Computed values

| compound | symmetry | system | functional | remark | result | observed |
|---|---|---|---|---|---|---|
| Co₄Cr₂O₉ | No. 165 | temperature: 300 | Boltzmann equation in the hybrid HSE06 | without scattering by spins | average lattice thermal conductivity at room temperature from the Boltzmann transport equation (HSE06) 62.30 W/m·K; smallest eigenvalue of the HSE06 κl tensor at room temperature 61.6 W/m·K; max-to-min anisotropy ratio of the phonon thermal conductivity at room temperature from HSE06 BTE calculations 1.03 | - |
| In2C3Te3 | P3m1 | temperature: 300 | Boltzmann equation in the hybrid HSE06+D3 | - | average lattice thermal conductivity at room temperature from the Boltzmann transport equation (HSE06) 57.21 W/m·K; LTC in the most thermally resistive direction at room temperature from the phonon Boltzmann equation at the HSE06 level 0.58 W/m·K; max-to-min anisotropy ratio of the phonon thermal conductivity at room temperature from HSE06 BTE calculations 148.5; average phonon linewidth-to-frequency ratio at room temperature from the Boltzmann transport equation with HSE06 3.08 %; off-diagonal fraction κOD/κL at room temperature from phonon Boltzmann transport at the HSE06 level 1.06 % | - |
| Mg₂Ge₃O₈ | No. 12 | temperature: 300 | Boltzmann equation in the hybrid HSE06 | - | average lattice thermal conductivity at room temperature from the Boltzmann transport equation (HSE06) 18.77 W/m·K; LTC in the most thermally resistive direction at room temperature from the phonon Boltzmann equation at the HSE06 level 14.12 W/m·K; max-to-min anisotropy ratio of the phonon thermal conductivity at room temperature from HSE06 BTE calculations 1.70; average phonon linewidth-to-frequency ratio at room temperature from the Boltzmann transport equation with HSE06 1.40 %; off-diagonal fraction κOD/κL at room temperature from phonon Boltzmann transport at the HSE06 level 3.00 % | - |
| AgB₃O₅ | No. 33 | temperature: 300 | Boltzmann equation in the hybrid HSE06 | - | average lattice thermal conductivity at room temperature from the Boltzmann transport equation (HSE06) 1.53 W/m·K; LTC in the most thermally resistive direction at room temperature from the phonon Boltzmann equation at the HSE06 level 1.14 W/m·K; max-to-min anisotropy ratio of the phonon thermal conductivity at room temperature from HSE06 BTE calculations 1.85; average phonon linewidth-to-frequency ratio at room temperature from the Boltzmann transport equation with HSE06 3.40 %; off-diagonal fraction κOD/κL at room temperature from phonon Boltzmann transport at the HSE06 level 29.01 % | - |
| Mg₃NiO₄ | No. 221 | temperature: 300 | Boltzmann equation in the hybrid HSE06 | without scattering by spins | average lattice thermal conductivity at room temperature from the Boltzmann transport equation (HSE06) 38.77 W/m·K; smallest eigenvalue of the HSE06 κl tensor at room temperature 38.8 W/m·K; max-to-min anisotropy ratio of the phonon thermal conductivity at room temperature from HSE06 BTE calculations 1.00 | - |
| ordered MgSe₀.₅S₀.₅ | No. 122 | temperature: 300 | Boltzmann equation in the hybrid HSE06 | - | average lattice thermal conductivity at room temperature from the Boltzmann transport equation (HSE06) 13.81 W/m·K; smallest eigenvalue of the HSE06 κl tensor at room temperature 13.6 W/m·K; max-to-min anisotropy ratio of the phonon thermal conductivity at room temperature from HSE06 BTE calculations 1.02; average phonon linewidth-to-frequency ratio at room temperature from the Boltzmann transport equation with HSE06 0.74 %; off-diagonal fraction κOD/κL at room temperature from phonon Boltzmann transport at the HSE06 level 1.34 % | - |
| TlCuThTe₃ | No. 62 | temperature: 300 | Boltzmann equation in the hybrid HSE06 | - | average lattice thermal conductivity at room temperature from the Boltzmann transport equation (HSE06) 0.55 W/m·K; LTC in the most thermally resistive direction at room temperature from the phonon Boltzmann equation at the HSE06 level 0.51 W/m·K; max-to-min anisotropy ratio of the phonon thermal conductivity at room temperature from HSE06 BTE calculations 1.26; average phonon linewidth-to-frequency ratio at room temperature from the Boltzmann transport equation with HSE06 6.20 %; off-diagonal fraction κOD/κL at room temperature from phonon Boltzmann transport at the HSE06 level 24.40 % | - |
| anatase-type ZrO₂ | - | temperature: 300, grain: 20 | Boltzmann equation in the hybrid HSE06 | - | average lattice thermal conductivity at room temperature from the Boltzmann transport equation (HSE06) 15.85 W/m·K; LTC in the most thermally resistive direction at room temperature from the phonon Boltzmann equation at the HSE06 level 9.50 W/m·K; max-to-min anisotropy ratio of the phonon thermal conductivity at room temperature from HSE06 BTE calculations 2.00; average phonon linewidth-to-frequency ratio at room temperature from the Boltzmann transport equation with HSE06 1.80 %; off-diagonal fraction κOD/κL at room temperature from phonon Boltzmann transport at the HSE06 level 3.00 %; average lattice thermal conductivity at room temperature for a grain size of 20 nm (HSE06) 7.3 W/m·K | ZrO2 (phase not stated): thermal conductivity 2.1 W/(m K) (ceramic, 298 K) |
| K₂Ba₃Ta₂W₂O₁₅ | No. 164 | temperature: 300 | Boltzmann equation in the hybrid HSE06 | - | average lattice thermal conductivity at room temperature from the Boltzmann transport equation (HSE06) 1.93 W/m·K; LTC in the most thermally resistive direction at room temperature from the phonon Boltzmann equation at the HSE06 level 0.74 W/m·K; max-to-min anisotropy ratio of the phonon thermal conductivity at room temperature from HSE06 BTE calculations 3.43; average phonon linewidth-to-frequency ratio at room temperature from the Boltzmann transport equation with HSE06 2.91 %; off-diagonal fraction κOD/κL at room temperature from phonon Boltzmann transport at the HSE06 level 22.70 % | - |
| BaGeSi | No. 31 | temperature: 300 | Boltzmann equation in the hybrid HSE06 | - | average lattice thermal conductivity at room temperature from the Boltzmann transport equation (HSE06) 1.00 W/m·K; LTC in the most thermally resistive direction at room temperature from the phonon Boltzmann equation at the HSE06 level 0.87 W/m·K; max-to-min anisotropy ratio of the phonon thermal conductivity at room temperature from HSE06 BTE calculations 1.30; average phonon linewidth-to-frequency ratio at room temperature from the Boltzmann transport equation with HSE06 2.80 %; off-diagonal fraction κOD/κL at room temperature from phonon Boltzmann transport at the HSE06 level 10.55 % | - |
| CaCeCu2O4 | C2/m | temperature: 300, grain: 50 | Boltzmann equation in the hybrid HSE06 | - | average lattice thermal conductivity at room temperature from the Boltzmann transport equation (HSE06) 12.45 W/m·K; LTC in the most thermally resistive direction at room temperature from the phonon Boltzmann equation at the HSE06 level 8.26 W/m·K; max-to-min anisotropy ratio of the phonon thermal conductivity at room temperature from HSE06 BTE calculations 2.22; average phonon linewidth-to-frequency ratio at room temperature from the Boltzmann transport equation with HSE06 2.13 %; off-diagonal fraction κOD/κL at room temperature from phonon Boltzmann transport at the HSE06 level 1.59 %; average lattice thermal conductivity at room temperature for a grain size of 50 nm (HSE06) 5.1 W/m·K | - |
| Y₂O₂Te | No. 15 | temperature: 300 | Boltzmann equation in the hybrid HSE06 | - | average lattice thermal conductivity at room temperature from the Boltzmann transport equation (HSE06) 5.14 W/m·K; smallest eigenvalue of the HSE06 κl tensor at room temperature 2.51 W/m·K; lattice thermal conductivity anisotropy κ_max/κ_min at room temperature (HSE06) 2.7; mean relative phonon linewidth at room temperature (HSE06) 1.8 %; off-diagonal fraction κOD/κL at room temperature from phonon Boltzmann transport at the HSE06 level 4.50 % | - |
| BaLaBiTe | No. 123 | temperature: 300 | Boltzmann equation in the hybrid HSE06 | - | average lattice thermal conductivity at room temperature from the Boltzmann transport equation (HSE06) 4.40 W/m·K; LTC in the most thermally resistive direction at room temperature from the phonon Boltzmann equation at the HSE06 level 4.22 W/m·K; max-to-min anisotropy ratio of the phonon thermal conductivity at room temperature from HSE06 BTE calculations 1.07; mean relative phonon linewidth at room temperature (HSE06) 1.8 %; off-diagonal fraction κOD/κL at room temperature from phonon Boltzmann transport at the HSE06 level 2.11 % | - |
| Al₂SiO₅ | No. 141 | temperature: 300 | Boltzmann equation in the hybrid HSE06 | - | average lattice thermal conductivity at room temperature from the Boltzmann transport equation (HSE06) 18.02 W/m·K; smallest eigenvalue of the HSE06 κl tensor at room temperature 9.10 W/m·K; max-to-min anisotropy ratio of the phonon thermal conductivity at room temperature from HSE06 BTE calculations 2.47; average phonon linewidth-to-frequency ratio at room temperature from the Boltzmann transport equation with HSE06 1.65 %; off-diagonal fraction κOD/κL at room temperature from phonon Boltzmann transport at the HSE06 level 5.61 % | Al2SiO5 (sillimanite, Pnma): thermal conductivity 9.1 W/(m K) (dense, approximate) |
| Zn₇O₆S | No. 173 | temperature: 300 | Boltzmann equation in the hybrid HSE06 | - | average lattice thermal conductivity at room temperature from the Boltzmann transport equation (HSE06) 19.12 W/m·K; average phonon linewidth-to-frequency ratio at room temperature from the Boltzmann transport equation with HSE06 1.14 %; off-diagonal fraction κOD/κL at room temperature from phonon Boltzmann transport at the HSE06 level 2.82 % | - |
| calcite-type ScBO3 | R-3c | temperature: 300, grain: 20 | Boltzmann equation in the hybrid HSE06 | - | average lattice thermal conductivity at room temperature from the Boltzmann transport equation (HSE06) 18.40 W/m·K; LTC in the most thermally resistive direction at room temperature from the phonon Boltzmann equation at the HSE06 level 17.70 W/m·K; max-to-min anisotropy ratio of the phonon thermal conductivity at room temperature from HSE06 BTE calculations 1.06; average phonon linewidth-to-frequency ratio at room temperature from the Boltzmann transport equation with HSE06 1.07 %; off-diagonal fraction κOD/κL at room temperature from phonon Boltzmann transport at the HSE06 level 2.18 %; average lattice thermal conductivity at room temperature for a grain size of 20 nm (HSE06) 7.7 W/m·K | thermal conductivity 23 W/(m K) (along c, 300 K, absolute steady-state longitudinal heat flow) |
| chalcopyrite ZnGeN₂ | - | temperature: 300 | Boltzmann equation in the hybrid HSE06 | - | average lattice thermal conductivity at room temperature from the Boltzmann transport equation (HSE06) 65.52 W/m·K; LTC in the most thermally resistive direction at room temperature from the phonon Boltzmann equation at the HSE06 level 62.96 W/m·K; max-to-min anisotropy ratio of the phonon thermal conductivity at room temperature from HSE06 BTE calculations 1.12; average phonon linewidth-to-frequency ratio at room temperature from the Boltzmann transport equation with HSE06 0.64 %; off-diagonal fraction κOD/κL at room temperature from phonon Boltzmann transport at the HSE06 level 0.46 % | - |
| HfSi₂O₃N₂ | No. 55 | temperature: 300, grain: 20 | Boltzmann equation in the hybrid HSE06 | - | average lattice thermal conductivity at room temperature from the Boltzmann transport equation (HSE06) 29.03 W/m·K; LTC in the most thermally resistive direction at room temperature from the phonon Boltzmann equation at the HSE06 level 16.82 W/m·K; max-to-min anisotropy ratio of the phonon thermal conductivity at room temperature from HSE06 BTE calculations 3.03; average phonon linewidth-to-frequency ratio at room temperature from the Boltzmann transport equation with HSE06 0.84 %; off-diagonal fraction κOD/κL at room temperature from phonon Boltzmann transport at the HSE06 level 0.82 %; average lattice thermal conductivity at room temperature for a grain size of 20 nm (HSE06) 7.6 W/m·K | - |
| BaLa₄Si₃O₁₃ | No. 173 | temperature: 300 | Boltzmann equation in the hybrid HSE06 | - | average lattice thermal conductivity at room temperature from the Boltzmann transport equation (HSE06) 1.46 W/m·K; LTC in the most thermally resistive direction at room temperature from the phonon Boltzmann equation at the HSE06 level 1.45 W/m·K; max-to-min anisotropy ratio of the phonon thermal conductivity at room temperature from HSE06 BTE calculations 1.02; mean relative phonon linewidth at room temperature (HSE06) 3.7 %; off-diagonal fraction κOD/κL at room temperature from phonon Boltzmann transport at the HSE06 level 32.87 % | - |
| NiPtS₂Br₂ | No. 164 | temperature: 300 | Boltzmann equation in the hybrid HSE06+D3 | without scattering by spins | average lattice thermal conductivity at room temperature from the Boltzmann transport equation (HSE06) 29.85 W/m·K; LTC in the most thermally resistive direction at room temperature from the phonon Boltzmann equation at the HSE06 level 0.63 W/m·K; max-to-min anisotropy ratio of the phonon thermal conductivity at room temperature from HSE06 BTE calculations 70.41 | - |
| beta-Y₂Si₂O₇ | - | temperature: 300 | Boltzmann equation in the hybrid HSE06 | - | average lattice thermal conductivity at room temperature from the Boltzmann transport equation (HSE06) 9.50 W/m·K; smallest eigenvalue of the HSE06 κl tensor at room temperature 7.24 W/m·K; lattice thermal conductivity anisotropy κ_max/κ_min at room temperature (HSE06) 1.6; mean relative phonon linewidth at room temperature (HSE06) 1.6 %; off-diagonal fraction κOD/κL at room temperature from phonon Boltzmann transport at the HSE06 level 2.97 % | thermal conductivity 6.5 W/(m K) (polycrystal, 295 K, TDTR on single grains) |
| GaO | Imm2 | temperature: 300 | Boltzmann equation in the hybrid HSE06 | - | average lattice thermal conductivity at room temperature from the Boltzmann transport equation (HSE06) 36.66 W/m·K; LTC in the most thermally resistive direction at room temperature from the phonon Boltzmann equation at the HSE06 level 26.36 W/m·K; max-to-min anisotropy ratio of the phonon thermal conductivity at room temperature from HSE06 BTE calculations 1.83; average phonon linewidth-to-frequency ratio at room temperature from the Boltzmann transport equation with HSE06 0.68 %; off-diagonal fraction κOD/κL at room temperature from phonon Boltzmann transport at the HSE06 level 0.19 % | - |
| SiB₂O₅ | No. 5 | temperature: 300 | Boltzmann equation in the hybrid HSE06 | - | average lattice thermal conductivity at room temperature from the Boltzmann transport equation (HSE06) 37.87 W/m·K; smallest eigenvalue of the HSE06 κl tensor at room temperature 26.7 W/m·K; max-to-min anisotropy ratio of the phonon thermal conductivity at room temperature from HSE06 BTE calculations 1.80; average phonon linewidth-to-frequency ratio at room temperature from the Boltzmann transport equation with HSE06 0.46 %; off-diagonal fraction κOD/κL at room temperature from phonon Boltzmann transport at the HSE06 level 0.68 % | - |
| BeNH | No. 129 | temperature: 300 | Boltzmann equation in the hybrid HSE06+D3 | - | average lattice thermal conductivity at room temperature from the Boltzmann transport equation (HSE06) 95.99 W/m·K; LTC in the most thermally resistive direction at room temperature from the phonon Boltzmann equation at the HSE06 level 11.18 W/m·K; max-to-min anisotropy ratio of the phonon thermal conductivity at room temperature from HSE06 BTE calculations 12.38; average phonon linewidth-to-frequency ratio at room temperature from the Boltzmann transport equation with HSE06 0.97 %; off-diagonal fraction κOD/κL at room temperature from phonon Boltzmann transport at the HSE06 level 0.54 % | - |